compound	symmetry	system	functional	remark	result	expt.
zinc-blende aluminum arsenide	-	-	PBE0	-	calculated widest gap near the Fermi level 2.784 eV; calculated gap between filled and empty levels 2.784 eV	band gap = 2.16 eV (cubic, indirect)
ordered Ga0.5Al0.5Sb	P3m1, #156	(11-20) face, 11.0 Å thick layer	PBE0@PBE	-	electron affinity 3.4 eV	-
TiGe2O6	C222, #21	-	r2SCAN meta-GGA	doubtful: the cell and its end members may not have kept one structure	energy of mixing from TiO2 and GeO2 in the P6222 structure -15.84 meV/atom	-
alpha-zirconium monosilicide	Pnma, #62	(001) face, 5.3 Å thick layer	WC	-	density of states within about 0.2 eV of the Fermi level 1.033 states/eV per atom	-
molybdenite (molybdenum disulfide)	P6_3/mmc, #194	As(S) center, +0.75% biaxial strain in the (0001) plane, 1/16 doping	optB88-vdW	doubtful: it includes the strain energy of another functional's geometry	substitution energy 2.3 eV	-
LiCuO	I4/mmm	Na substituting for Li, 1 in 12	PET-MAD-S 1.6 (machine-learned potential)	-	substitution energy 0.9 eV	-
Mo2S3Se	P2/m	sheet, 1 layer	MACE-MPA-0+D3(BJ) (machine-learned potential)	-	cleavage energy 0.5 J/m2	-
cuprous oxide (Cu2O)	Pn-3m, #224	-	DFT-LDA	-	volume 12 Å³/atom	volume = 12.97 Å³/atom (diffraction)
Pb3ZrHfSnO9	Cm	-	MACE-MPA-0 (machine-learned potential)	-	shear modulus (Hill average) 55.08 GPa; Young's modulus (Hill average) 143.6 GPa; highest zone-centre vibration of the computed cell 728.0 cm⁻¹; energy of mixing from Pb3ZrSn2O9 and Pb3ZrHf2O9 in the Cm structure -2.101 meV/atom	-
Ga2Li3	R-3m, #166	(0001) face, 9.2 Å thick layer	DFT (PBEsol)	-	distance between the film's outermost nuclei 7.805 Å	-
ordered W0.5Mo0.5S2	Pm, #6	atomically thin sheet, 2-layer stack	PBE+D3(BJ)	-	cleavage energy 0.6 J/m2	-
Ge2N2O	Cmc21	H substituting for O, 25% H	DFT (PBE)	-	net spin moment of the cell 0.938 μB; largest spin moment on one atom 0.109 μB	-
ordered Hf0.5Ti0.5O2	I-4m2, #119	(100) face, 5.8 Å thick layer	DFT (PBE)	-	ionization potential 6.6 eV	-
beta-strontium disilicide	-	K(Sr) center, substituted fraction x = 1/10	r2SCAN meta-GGA	-	density of states within about 0.4 eV of the Fermi level 0.310 states/eV per atom	-
PdPtGe	P-62m, #189	-	DFT (PBEsol)	-	density 13.75 g/cm³; mean distance to the nearest neighbour 2.505 Å; lattice constant a 6.594 Å; lattice constant c 3.600 Å; mean distance from Ge to its 9 nearest neighbours 2.597 Å	-
Bi2Sb2STe5	C2/m, #12	-	PET-MAD-S 1.6+D3(BJ) (machine-learned potential)	-	volume 33 Å³/atom	-
CaMnSn	P4/nmm	(100) surface, 11.1 Å film	CHGNet 0.3.0 (machine-learned potential)	not the ground state	surface energy 0.6 J/m2	-
indium oxide (In2O3)	Pbcn, #60	-	HSE06@PBE	-	calculated band gap 2.5 eV	In2O3 (cubic bixbyite, Ia-3): band gap = 2.9 eV
NiWO4	P2/c	(001) surface, 9.7 Å film	PET-OMat-S (machine-learned potential)	-	surface energy 1.3 J/m2	-
LiBC5	Amm2, #38	(010) face, 11.5 Å thick layer	RPBE	doubtful: it includes the strain energy of another functional's geometry	surface energy 3.0 J/m2	-
PdRuGdSi2	I-4m2, #119	Si(Pd)^× center, 25-atom simulation cell	DFT (PBE)	-	density of states within about 0.4 eV of the Fermi level 0.567 states/eV per atom; spin polarisation near the Fermi level -12.20 %; net spin moment of the cell 35.25 μB; largest spin moment on one atom 6.968 μB	-
magnesium tin nitride (MgSnN2)	R3m, #160	(11-20) face, 6.8 Å thick layer	PBE+D3(BJ)	-	ionization potential 5.1 eV	-
romarchite (tin monoxide)	-	-	LDA (VWN)	doubtful: so small a gap may close between the k-points	calculated band gap 0.0 eV	band gap = 0.7 eV (indirect, approximate)
WTa2HfO8	P-1, #2	-	optB88-vdW	-	density of states within about 0.4 eV of the Fermi level 0.518 states/eV per atom	-
Zn2MgAs2P4	P-42m, #111	-	r2SCAN meta-GGA	-	lattice constant a 5.711 Å; lattice constant c 5.797 Å	-
ZnSn3O4	Pmm2, #25	atomically thin sheet, thickness 1 layer	r2SCAN+D3(BJ)	doubtful	electron affinity 2.2 eV	-
IrLaGe3	I4mm, #107	(100) face, 6.6 Å thick layer	optB88-vdW	doubtful: it includes the strain energy of another functional's geometry	surface energy 1.0 J/m2	-
TiNbW2Al12	I4/mmm	neutral Ti-on-W antisite, 32-atom cell	DFT (PBEsol)	-	density of states within about 0.4 eV of the Fermi level 0.293 states/eV per atom	-
GeSi2N4	Imma, #74	v(Ge)^× center, 56-atom simulation cell	DFT (PBE)	doubtful	calculated gap between filled and empty levels 0.000 eV	-
orthorhombic silver selenide	-	Te(Se) center, substituted fraction x = 1/8	DFT-LDA	doubtful: it includes the strain energy of another functional's geometry	substitution energy 0.2 eV	-
AlKTe2	I4/mcm, #140	(101) face, 5.3 Å thick layer	HSE06@PBE	-	ionization potential 5.0 eV	-
titanium trisulfide (TiS3)	-	atomically thin sheet	PET-OMat-S (machine-learned potential)	-	highest zone-centre vibration of the computed cell 545.0 cm⁻¹	-